Computed values

## SrCaPb2Cl8 (#10)
r2SCAN+SOC results
r2SCAN gap with the coupling: 3.34 eV

## La3SbN2 (#59)
r2SCAN+SOC results
r2SCAN gap with the coupling: 0.15 eV

## C16H17AlBrNS (P-1)
r2SCAN+SOC results
r2SCAN gap with the coupling: 2.65 eV

## Ag2TiF6 (#162)
r2SCAN+SOC results
r2SCAN gap with the coupling: 2.90 eV

## LiBiO3 (Pccn)
r2SCAN+SOC results
r2SCAN gap with the coupling: 0.75 eV
measured: optical gap = 1.63 eV (diffuse reflectance)

## NbOIBrCl (#5)
r2SCAN+SOC results
r2SCAN gap with the coupling: 1.43 eV

## LiInGeO4 (Pnma)
r2SCAN+SOC results
r2SCAN gap with the coupling: 3.17 eV

## KNbS6 (#9)
r2SCAN+SOC results
r2SCAN gap with the coupling: 1.96 eV

## PbAl2S4 (Cccm)
r2SCAN+SOC results
r2SCAN gap with the coupling: 2.45 eV

## CsSr2PaS5 (Immm)
r2SCAN+SOC results
r2SCAN gap with the coupling: 1.58 eV

## Tl4SrU3O12 (#229)
r2SCAN+SOC results
r2SCAN gap with the coupling: 1.59 eV

## FrPaS3 (Pm-3m)
r2SCAN+SOC results
r2SCAN gap with the coupling: 1.17 eV

## C18H13Cl2N3OS (P-1)
r2SCAN+SOC results
r2SCAN gap with the coupling: 2.93 eV

## TlSnIF2 (P21/m)
r2SCAN+SOC results
r2SCAN gap with the coupling: 2.39 eV

## NaYTe2 (#166)
r2SCAN+SOC results
r2SCAN gap with the coupling: 1.23 eV

## ordered In0.5Ga0.5Br (#11)
r2SCAN+SOC results
r2SCAN gap with the coupling: 1.16 eV

## Sr2CeHfO6 (#14)
r2SCAN+SOC results
r2SCAN gap with the coupling: 2.57 eV

## Ba3Sb4 (#43)
r2SCAN+SOC results
r2SCAN gap with the coupling: 0.51 eV

## AuInS2 (#49)
r2SCAN+SOC results
r2SCAN gap with the coupling: 1.41 eV

## AlNSeBr3 (#14)
r2SCAN+SOC results
r2SCAN gap with the coupling: 1.97 eV

## AgBSe2 (#2)
r2SCAN+SOC results
r2SCAN gap with the coupling: 1.13 eV

## Tl5Te2Br (#140)
r2SCAN+SOC results
r2SCAN gap with the coupling: 0.10 eV

## Fr5ReO6 (#12)
r2SCAN+SOC results
r2SCAN gap with the coupling: 2.32 eV

## BaAg2GeSeS3 (#1)
r2SCAN+SOC results
r2SCAN gap with the coupling: 0.90 eV

## TlMgAuSe2 (#13)
r2SCAN+SOC results
r2SCAN gap with the coupling: 1.40 eV

## CdTe (#59)
r2SCAN+SOC results
r2SCAN gap with the coupling: 1.13 eV
measured: CdTe (zincblende, F-43m): band gap = 1.56 eV (300 K)

## Li2PbSiSe2S2 (C2)
r2SCAN+SOC results
r2SCAN gap with the coupling: 1.45 eV

## Ag2CdGeS4 (#121)
r2SCAN+SOC results
r2SCAN gap with the coupling: 0.93 eV
measured: Ag2CdGeS4 (Pna21): band gap = 2.32 eV (UV/vis/NIR diffuse reflectance)

## Na2H2P2O6·6H2O (#15)
r2SCAN+SOC results
r2SCAN gap with the coupling: 5.80 eV

## K2Ca3Cl8 (#12)
r2SCAN+SOC results
r2SCAN gap with the coupling: 6.15 eV

## Na3AsOS3 (#36)
r2SCAN+SOC results
r2SCAN gap with the coupling: 2.67 eV

## RbKTeO4 (#40)
r2SCAN+SOC results
r2SCAN gap with the coupling: 3.49 eV